Computed values

[PET-OMat-S (machine-learned potential)] KLaFeBiO6 (F-43m): average volume per atom = 13.7 Å^3/atom
[PET-OMat-S (machine-learned potential)] Hf2Zr2CN3 (R-3m), biaxial ε_∥ = -1.5%, (0001) plane: average volume per atom = 11.9 Å^3/atom
[DFT-LDA] NaLiTaNbO6 (R3): average volume per atom = 11.0 Å^3/atom
[GGA-PBEsol] tetragonal BaPbO3: average volume per atom = 15.6 Å^3/atom; vs expt.: BaPbO3 (C2/m): volume 15.47 Å³/atom (diffraction)
[PET-OMAD-S (machine-learned potential)] Ti4InAlN2 (P-6m2), -2.4% biaxial strain in the (11-20) plane: average volume per atom = 13.0 Å^3/atom
[GGA-PBEsol] α-Si3N4, biaxial ε_∥ = -0.5%, (0001) plane: average volume per atom = 10.5 Å^3/atom; vs expt.: unstrained Si3N4 (P31c): volume 10.49 Å³/atom (diffraction)
[GGA-PBE] Ni3Fe (C2/m), biaxial ε_∥ = -0.5%, (001) plane: average volume per atom = 11.1 Å^3/atom; vs expt.: unstrained Ni3Fe (Pm-3m): volume 11.14 Å³/atom (diffraction)
[PET-OMAD-S (machine-learned potential)] TaW3GeSi7 (Cm), +3% uniaxial strain along [010]: average volume per atom = 14.0 Å^3/atom
[Vashishta (force field)] SiO2 (P6322), biaxial ε_∥ = +1.2%, (10-10) plane: average volume per atom = 15.4 Å^3/atom; vs expt.: unstrained SiO2 (P3121): volume 12.62 Å³/atom (diffraction)
[rigid-ion Morse (force field)] CaSrTi2O6 (Pmm2), +2.25% uniaxial strain along [100] (remark: doubtful): average volume per atom = 11.8 Å^3/atom
[DFT-LDA] LiInBr4 (P3m1): average volume per atom = 23.8 Å^3/atom
[GFN1-xTB (tight binding)] hexagonal diamond Si (P63/mmc): average volume per atom = 22.0 Å^3/atom; vs expt.: Si (Fd-3m): volume 20.02 Å³/atom (298 K, diffraction)
[PET-OMat-S (machine-learned potential)] SnSiGe2 (R3m): average volume per atom = 25.8 Å^3/atom
[DFT-LDA] Nb3Mo3Co7 (R3m), +2% uniaxial strain along [0001]: average volume per atom = 12.5 Å^3/atom
[r2SCAN meta-GGA] Ti2RuCu (P21/m): average volume per atom = 14.7 Å^3/atom
[PET-MAD-S 1.6 (machine-learned potential)] Tl2FBr (Amm2), P = 8 GPa: average volume per atom = 22.5 Å^3/atom
[r2SCAN+rVV10] CdGeO2 (P4/nmm): average volume per atom = 14.3 Å^3/atom
[GGA-PBE] Mg3SeTe2 (P63mc): average volume per atom = 31.8 Å^3/atom
[GGA-PBE] GaTiTaO6 (P42nm): average volume per atom = 11.0 Å^3/atom
[GGA-PBE] HfNbGe2Si2 (C2), +1% [010] uniaxial strain: average volume per atom = 16.4 Å^3/atom
[WC] CaSn (Cmcm), -2% [001] uniaxial strain: average volume per atom = 29.3 Å^3/atom
[rigid-ion Morse (force field)] BaSr2Ti3O9 (P-3m1), -2% biaxial strain in the (0001) plane: average volume per atom = 12.0 Å^3/atom
[r2SCAN meta-GGA] Ta (Im-3m), biaxial ε_∥ = +4.5%, (110) plane: average volume per atom = 18.8 Å^3/atom; vs expt.: unstrained Ta (Im-3m): volume 18.06 Å³/atom (diffraction)
[GFN1-xTB (tight binding)] SiGe (I-4m2): average volume per atom = 17.9 Å^3/atom